Calculated properties

antifluorite Rb2Se (Fm-3m), +1.2% biaxial strain in the (001) plane by r2SCAN => crystallographic density Dx 3.134 g/cm³, nearest-neighbor distance averaged over all atoms 3.504 Å, minimum first-shell coordination distance d_min of Rb 3.504 Å, maximum distance from Rb to its first-shell neighbors 3.504 Å, out-of-plane strain normal to (001) -0.934 %; vs expt.: unstrained Rb2Se (cubic, Fm-3m): density 3.22 g/cm³ (298 K)
NbRh2Al (P4/mmm) by SCAN => density of states within about 0.2 eV of the Fermi energy 0.488 states/eV per atom, avg. Fermi velocity vF 6.184 10⁵ m/s
GaP by rSCAN => hole effective mass (harmonic mean over directions) 0.223 mₑ; vs expt.: hole mass 0.5 m_e (mean value)
ordered Ga0.5Al0.5P (#156) by PBEsol => mean atomic volume 20.3 Å³ per atom
YB6 (Pm-3m), at 2.5 GPa by PBEsol => calculated Eg 0.00 eV
AlWZrC (#187) by PBEsol => min. optical phonon freq. at Γ (imag. as negative) 63.75 cm-1, phonon-limited in-plane resistivity ρab at 300 K 55.18 μΩ·cm, phonon resistivity ρph parallel to c at T = 300 K 114.8 μΩ·cm, electron mean free path at 300 K 2.467 nm
Mo2Ti (#139), on the lattice of WMo2 by PBEsol => bulk resistivity at room temperature 8.9 μΩ·cm
BeLiP (#129) by LDA => calculated lowest direct band-gap energy E_dir 1.546 eV
ScAu2Mg (Fm-3m) by PBEsol => C44 55.24 GPa, Poisson's ratio from the Hill-averaged bulk and shear moduli 0.341, longitudinal sound velocity vl (polycrystalline) 3.858 km s⁻¹, polycrystalline transverse sound velocity 1.894 km s⁻¹, Debye characteristic temperature from elastic data 241.6 K
cubic antiperovskite Na3OCl, +1.5% biaxial strain in the (001) plane by r2SCAN => crystallographic density Dx 2.202 g/cm³, nearest-neighbor distance averaged over all atoms 2.426 Å, minimum first-shell coordination distance d_min of Na 2.218 Å, maximum distance from Na to its first-shell neighbors 2.262 Å, out-of-plane strain normal to (001) -0.486 %
AlBNSb (#160) by PBEsol => crystallographic density Dx 5.001 g/cm³, nearest-neighbor distance averaged over all atoms 1.842 Å, a-axis lattice constant 3.398 Å, c 17.29 Å, Sb-site bond length averaged over the 3 nearest neighbours 2.213 Å
ordered Sn0.5Si0.5O2 (#82) by r2SCAN => calculated Eg 3.95 eV
epsilon-TiH2 (I4/mmm) by PET-OMAD-S (machine-learned potential) => mean atomic volume 7.0 Å³ per atom; vs expt.: volume 7.25 Å³/atom (diffraction)
c-BAs by PBEsol => a-axis lattice constant 4.778 Å, crystallographic density Dx 5.221 g/cm³, nearest-neighbor distance averaged over all atoms 2.069 Å, mean As–neighbor distance (4 nearest neighbors) 2.069 Å; vs expt.: a = 4.774 Å (zinc blende, single crystal, 100 K, single-crystal XRD), density 5.22 g/cm³ (zincblende, 300 K)
MgZnO2 (P-4m2), -2% biaxial strain in the (100) plane by PBE => CBM effective mass 0.25 mₑ
VTaC2 (#187) by LDA => mean atomic volume 11.6 Å³ per atom
CsCl-type RuTi by r2SCAN => density of states within about 0.2 eV of the Fermi energy 0.239 states/eV per atom, avg. Fermi velocity vF 6.696 10⁵ m/s, ħω_p (directional average) 4.707 eV, ⟨ρλ⟩ (orientational average) 16.58 10⁻¹⁶ Ω m²
TaW3 (#131) by EAM (force field) => min. optical phonon freq. at Γ (imag. as negative) 99.07 cm-1
AlSb, at 8 GPa by PBEsol on HSE06 bands with spin–orbit coupling => electron mobility (directional average, 300 K) 420.8 cm² V⁻¹ s⁻¹, directionally averaged hole mobility at 300 K 539.8 cm² V⁻¹ s⁻¹; vs expt.: AlSb (cubic, F-43m) at ambient pressure: electron mobility 200 cm²/(V s) (300 K), hole mobility 420 cm²/(V s) (300 K)
Au by PBEsol => ω_max(Γ) of the simulation cell 148.6 cm-1, Poisson's ratio from the Hill-averaged bulk and shear moduli 0.435, longitudinal sound velocity vl (polycrystalline) 3.272 km s⁻¹, polycrystalline transverse sound velocity 1.109 km s⁻¹, Debye characteristic temperature from elastic data 146.0 K; vs expt.: Poisson's ratio 0.44 (annealed), longitudinal speed of sound 3.251 km/s, transverse speed of sound 1.19 km/s (polycrystal), Debye temperature 155 K (single crystal, from elastic constants, from literature single-crystal elastic constants)
fluorite CaF2, +1.5% uniaxial strain along [001], other dimensions held by PBEsol => calculated lowest direct band-gap energy E_dir 7.338 eV; vs expt.: unstrained CaF2 (Fm-3m): smallest direct gap 12.1 eV (far-UV reflectance)
Li2O (#225), at 9 GPa by HSE06@PBE => calculated lowest direct band-gap energy E_dir 7.846 eV
L12 Cu3Pt, +1.5% biaxial strain in the (111) plane, other dimensions held by r2SCAN => basal-plane ρλ 9.486 10⁻¹⁶ Ω m², ρλ along the c-axis 8.079 10⁻¹⁶ Ω m², energy relative to the unstrained structure 7.171 meV per atom, average in-plane stress (σxx + σyy)/2 (tensile > 0) 5.891 GPa
rhombohedral Al4C3, at 4 GPa by PBEsol => mean atomic volume 11.2 Å³ per atom; vs expt.: Al4C3 (R-3m) at ambient pressure: volume 11.42 Å³/atom (diffraction)
BN (P-6m2), +3% biaxial strain in the (0001) plane by rev-vdW-DF2 => mean atomic volume 9.4 Å³ per atom; vs expt.: unstrained BN (F-43m): volume 5.91 Å³/atom (diffraction)
galena (PbS) (Fm-3m), +2.4% biaxial strain in the (001) plane by r2SCAN => energy relative to the unstrained structure 12.98 meV per atom, average in-plane stress (σxx + σyy)/2 (tensile > 0) 3.102 GPa
AlIn2N3 (#164), +1.2% uniaxial strain along [0001] by WC => calculated Eg 1.03 eV
Al3CuCo (#156) by PET-OMat-S (machine-learned potential) => C44 76.76 GPa, Poisson's ratio from the Hill-averaged bulk and shear moduli 0.236, longitudinal sound velocity vl (polycrystalline) 6.828 km s⁻¹, polycrystalline transverse sound velocity 4.013 km s⁻¹, Debye characteristic temperature from elastic data 546.7 K
ordered Si0.5Sn0.5 (#187), +2.25% biaxial strain in the (0001) plane by GFN1-xTB (tight binding) => mean atomic volume 27.9 Å³ per atom
BaH2 (#225) by PBEsol => crystallographic density Dx 3.783 g/cm³, nearest-neighbor distance averaged over all atoms 2.708 Å, a-axis lattice constant 6.254 Å, H-site bond length averaged over the 4 nearest neighbours 2.708 Å; vs expt.: BaH2 (orthorhombic, Pnma): density 4.16 g/cm³ (298 K)
ilmenite-type TiMgO3 by PBEsol => C33 270.7 GPa, C44 82.38 GPa, Poisson's ratio from the Hill-averaged bulk and shear moduli 0.281, longitudinal sound velocity vl (polycrystalline) 8.688 km s⁻¹, polycrystalline transverse sound velocity 4.795 km s⁻¹, Debye characteristic temperature from elastic data 733.5 K; vs expt.: longitudinal speed of sound 8.38 km/s (ilmenite structure, polycrystal), transverse speed of sound 4.49 km/s (ilmenite structure, polycrystal), Debye temperature 687 K (from elastic constants, from the density and sound velocities measured by Liebermann)
löllingite (FeAs2) by PBEsol => B0 160 GPa